Task: estimate the DFT (LDA) result for Ti17O47 [P2/m, monoclinic].
Answer: net spin moment 0.00 μB per atom

Q: What does DFT-PBEsol give for BaRhO6Br [P312, trigonal]?
A: The elastic modulus C44 is 36.91 GPa, the Voigt-Reuss-Hill Poisson ratio ν_VRH is 0.311, the longitudinal wave velocity of the polycrystalline aggregate is 5.348 km s⁻¹, the polycrystalline transverse sound velocity is 2.800 km s⁻¹ and the θD from the mean sound velocity is 380.6 K.

Q: What does SevenNet-0 (machine-learned potential) give for Tl2MnF4 [I4/mmm, tetragonal] (remark: without LO-TO splitting)?
A: The top zone-centre optical mode is 402 cm-1.

Task: estimate the DFT-PBEsol result for CaSnS2 [P4/nmm, tetragonal] (starting from the P21/m structure).
Answer: elastic modulus C33 134.0 GPa, elastic modulus C44 17.39 GPa, Voigt-Reuss-Hill Poisson ratio ν_VRH 0.274, longitudinal wave velocity of the polycrystalline aggregate 5.082 km s⁻¹, polycrystalline transverse sound velocity 2.837 km s⁻¹ and θD from the mean sound velocity 329.3 K

Task: estimate the DFT (r2SCAN) result for MgNiPtIn [P4/mmm, tetragonal].
Answer: atomic volume 15.5 Å^3/atom

Task: estimate the hybrid DFT (HSE06) result for CsNa2Sb [R-3m, rhombohedral].
Answer: CBM effective mass 0.14 m₀

Task: estimate the DFT-PBEsol result for ZnHgSi2P4 [I-4, tetragonal].
Answer: atomic volume 19.7 Å^3/atom

Experimentally, unstrained ZnS (8H, P63mc) has a band gap of 3.83 eV.
Q: What does N12 give for 8H-ZnS ((11-20) biaxial strain, ε = -1.2%)?
A: The calculated minimum vertical band gap is 2.486 eV.

Q: What does DFT (r2SCAN) give for LaPt5 [R3m]?
A: The formation energy is -0.65 eV per atom.

Task: estimate the LDA+U result for Cu2MnHfS4 [I-42m] (+2% biaxial strain in the (010) plane).
Answer: net spin moment 0.00 μB per atom

Q: What does DFT-PBEsol give for Pt2NiCuAl6 [Amm2]?
A: The atomic volume is 13.9 Å^3/atom.

Q: What does DFT-PBEsol give for MgTi2Pt4Zn [R-3m, rhombohedral]?
A: The electronic density of states near the Fermi level (within about 0.2 eV) is 0.702 states/eV per atom.

Q: What does LDA+U give for Sr2NiSeO6 [I4/m, tetragonal] (cell parameters taken from Sr2NiTeO6)?
A: The largest local spin magnetic moment μ_spin is 1.791 Bohr magnetons.

Q: What does DFT (r2SCAN) give for InGaAlTe4 [P-421m, tetragonal] (P-4 ordered phase, 33% dissimilar pairs)?
A: The electronic density of states near the Fermi level (within about 0.4 eV) is 0.258 states/eV per atom.

Task: estimate the revTPSS result for TiRhPdGa [F-43m, cubic] (cell parameters taken from MnRhPdGa).
Answer: electronic density of states near the Fermi level (within about 0.2 eV) 0.843 states/eV per atom and mean Fermi speed 2.749 10⁵ m/s

Q: What does r2SCAN+D3(BJ) give for C12H14Ru [P212121] (at 4.5 GPa)?
A: The distance from hydrogen to the furthest atom in its first coordination sphere is 1.097 angstrom and the ΔV/V0 is -16.25 %.

Task: estimate the DFT (r2SCAN) result for Hg5STe4 [Imm2].
Answer: distance from mercury to the furthest atom in its first coordination sphere 2.877 angstrom

Task: estimate the vdW-DF3-opt1 result for Zr3VIn2C2 [P3m1, trigonal].
Answer: atomic volume 16.8 Å^3/atom

Task: estimate the SevenNet-0 (machine-learned potential) result for TlGaF6 [R-3, rhombohedral].
Answer: elastic modulus C44 34.20 GPa, Voigt-Reuss-Hill Poisson ratio ν_VRH 0.170, longitudinal wave velocity of the polycrystalline aggregate 3.140 km s⁻¹, polycrystalline transverse sound velocity 1.981 km s⁻¹ and θD from the mean sound velocity 264.8 K

Task: estimate the DFT (r2SCAN) result for KHgCl3 [Pm-3m].
Answer: atomic volume 29.2 Å^3/atom

Q: What does DFT-PBEsol give for KYIn2Cl6 [R3, rhombohedral] (+3% shear deformation between [1-100] and [0001])?
A: The calculated band gap Eg is 3.56 eV.

Task: estimate the hybrid DFT (HSE06) result for RaAg2SiSe4 [I222, orthorhombic].
Answer: calculated minimum vertical band gap 1.951 eV and hole effective mass mh* harmonically averaged over directions 0.393 m₀

Task: estimate the DFT-PBEsol result for CdMn2O4 [Imma, orthorhombic].
Answer: net spin moment 0.29 μB per atom

Q: What does M05-2X give for C14H24Sn2 [C2/m, monoclinic]?
A: The calculated minimum vertical band gap is 8.439 eV.

Experiment gives unstrained AgC5N6H3 (P21/c) a volume of 10.72 Å³/atom (273 K, diffraction).
Task: estimate the r2SCAN+rVV10+SOC result for AgC5N6H3 [P21/c, monoclinic] (+2.4% [001] uniaxial strain).
Answer: atomic volume 10.2 Å^3/atom

Q: What does PBEsol+SOC give for MnCo2Pd [P3m1, trigonal]?
A: The net spin moment is 1.78 μB per atom.

Q: What does hybrid DFT (HSE06) give for ZrGeO4 [P4/nbm, tetragonal] ((001) biaxial strain, ε = +1%)?
A: The a-axis lattice constant is 5.170 angstrom, the c-axis lattice parameter is 4.663 angstrom, the density is 6.072 g cm⁻³, the average nearest-neighbour interatomic distance is 1.853 angstrom, the shortest center-to-vertex distance in the Zr coordination polyhedron is 2.215 angstrom and the distance from zirconium to the furthest atom in its first coordination sphere is 2.215 angstrom.

Q: What does PET-OMat-S (machine-learned potential) give for Mg3Cd2Zn3O8 [Cm, monoclinic] (P = 6 GPa)?
A: The atomic volume is 12.8 Å^3/atom.

Q: What does PBEsol+DMFT give for Ti5Rh3 [P4/mmm]?
A: The max. long-lived d moment (PM state) is 0.142 Bohr magnetons, the largest instantaneous d-electron local moment is 1.625 Bohr magnetons and the mass enhancement m*/m is 1.166.

Q: What does DFT (LDA) give for K2Na2PoSe [P4/nmm, tetragonal]?
A: The formation energy is -1.07 eV per atom.

Q: What does DFT-PBEsol give for Y3Sc3P2As3Sb [Cm, monoclinic]?
A: The formation energy is -1.42 eV per atom.

Q: What does DFT-PBEsol give for MnRu5Co6 [Cmmm]?
A: The net spin moment is 0.08 μB per atom.